DFT results

MgCdZn2Te4 (space group #121) by DFT-r2SCAN → D_calc 5.13 g/cm³, energy relative to competing phases 16 meV/atom, atomisation energy per atom 2.53 eV atom⁻¹
Mg2ZnTe3 (space group #9) by G0W0 from r2SCAN, before the exciton → theoretical Eg (G0W0, no excitonic correction) 3.53 eV
CdInAlS4 (space group #82) by DFT-r2SCAN → D_calc 3.75 g/cm³, energy relative to competing phases 23 meV/atom, atomisation energy per atom 3.66 eV atom⁻¹
Cu2GaBS4 (space group I-42m) by DFT-HSE06 → theoretical band-gap energy 1.90 eV
Ag2HgSiSe2S2 (space group #5) by DFT-r2SCAN → V/N 23.9 A^3/atom
ScAl2CON (space group R-3m) by AFQMC on the volume (against r2SCAN) → auxiliary-field quantum Monte Carlo correction to the volume 0.5 %
Li4Ni3Ti3Sb2O16 (space group #12) by r2SCAN+U → bulk modulus K 119 GPa
ordered Zr0.2Ti0.8Be (space group #123) by PBEsol+DMFT at 600 K with a fixed double counting → proportion of states on the magnetic ions at the poorer edge of the DMFT band gap, defined as 0 if the gap is absent or set by a broad band 0.00 %
orthorhombic NaClO4 (space group Cmcm), (001) surface by DFT-r2SCAN → surface energy σ 0.15 J m-2
SrAuP (space group #194) by r2SCAN+rVV10 → magnetic moment 0.00 Bohr magnetons per atom
Cs3Mg2H7 (space group #139) by DFT-HSE06 → theoretical band-gap energy 3.84 eV
Hg5O4Cl2 (space group Ibam) by r2SCAN+rVV10 → V/N 18.8 A^3/atom; vs measured: volume 18.88 Å³/atom (diffraction)
Mg2SnGeN4(102) (space group #121) by DFT-r2SCAN → surface energy σ 1.81 J m-2
ordered ZnTe0.2Se0.8 (space group #119) by r2SCAN+rVV10 → magnetic moment 0.00 Bohr magnetons per atom
AuCu3-type YSn3 by DFT-r2SCAN → D_calc 7.14 g/cm³, atomisation energy per atom 3.87 eV atom⁻¹, D(EF) 0.602 per eV per atom
MnAu2 (space group #139) by DFT-r2SCAN → E_form -0.30 eV atom⁻¹
Mg2SnGeP4 (space group #82) by DFT-r2SCAN → E_form -0.40 eV atom⁻¹
CePt3Si (space group P4mm) by DFT-r2SCAN (remark: the magnetic order is undecided) → maximum magnetic moment on an individual atom 0.89 μB, saturation magnetisation μ_0M_s 0.00 T, Fermi-level spin polarization magnitude 0.00 %, min(E_non-FM) − EFM -2 meV per magnetic atom; vs measured: ordered moment 0.16 μB (tetragonal P4mm, CePt3B type, for Ce, approximate)
(N2H6)(AsF3)F2 (space group #34) by DFT-r2SCAN → D_calc 2.51 g/cm³, energy relative to competing phases 93 meV/atom, atomisation energy per atom 3.47 eV atom⁻¹
Hf3GeO8 (space group #121) by r2SCANh → theoretical minimum vertical gap between the valence and conduction bands 6.35 eV, D_calc 9.48 g/cm³, energy relative to competing phases 13 meV/atom
NaSrP (space group #189) by DFT-HSE06 → theoretical minimum vertical gap between the valence and conduction bands 2.00 eV
Heusler MgNi2In (space group Fm-3m) by DFT-r2SCAN → V/N 14.3 A^3/atom
Mo2MnB2 (space group P4/mbm) by DFT-r2SCAN → magnetic moment 0.00 Bohr magnetons per atom
Sn2O3 (ditin trioxide) (space group #148) by diffusion Monte Carlo on cohesion (with LDA's fixed nodes) → cohesive energy E_coh from diffusion quantum Monte Carlo 4.67 eV atom⁻¹
Rb6O2Te (space group #123) by DFT-HSE06 → theoretical band-gap energy 0.94 eV
V2MnNi (space group Fm-3m), double counting: fixed, bands: pbesol, kelvin: 600 by PBEsol+DMFT at 600 K with a fixed double counting → proportion of states on the magnetic ions at the poorer edge of the DMFT band gap, defined as 0 if the gap is absent or set by a broad band 0.00 %
Al2CS (space group R-3m) by r2SCAN+rVV10 → magnetic moment 0.00 Bohr magnetons per atom
Cs2MnS2 (space group Ibam) by DFT-r2SCAN → shear modulus of elasticity 8 GPa, E 20 GPa
PbY2O2 (space group #139) by DFT-r2SCAN → shear modulus of elasticity 33 GPa, E 85 GPa
monoclinic cesium trichlorostannate by TASK → excess of the minimum direct energy gap over Eg (DFT, TASK functional) 0.00 eV
CsHSeO4 (caesium hydrogen selenate) (space group #14) by DFT-r2SCAN → bulk modulus K 16 GPa
Ca3AlAs3 (space group Pnma) by DFT-r2SCAN → V/N 24.6 A^3/atom